## Ti (space group P6/mmm), +2.25% shear strain between [11-20] and [0001]
DFT (r2SCAN) results
near-Fermi-level density of states (DOS, window half-width ≈ 0.2 eV): 0.811 states/eV per atom
Fermi velocity averaged over the Fermi surface: 2.162 10⁵ m/s
intraband plasma frequency ωp (isotropic average): 2.720 eV
product of resistivity and electron mean free path, averaged over directions: 19.47 10⁻¹⁶ Ω m²
strain energy Es: 1.749 meV atom⁻¹
tangential stress: 1.450 GPa
experimental value: unstrained Ti (P63/mmc): plasma energy 2.52 eV (Drude fit by eye to infrared optical constants)

## Pd1 Se3 Sr2 (space group Immm, No. 71)
TPSS results
near-Fermi-level density of states (DOS, window half-width ≈ 0.2 eV): 0.441 states/eV per atom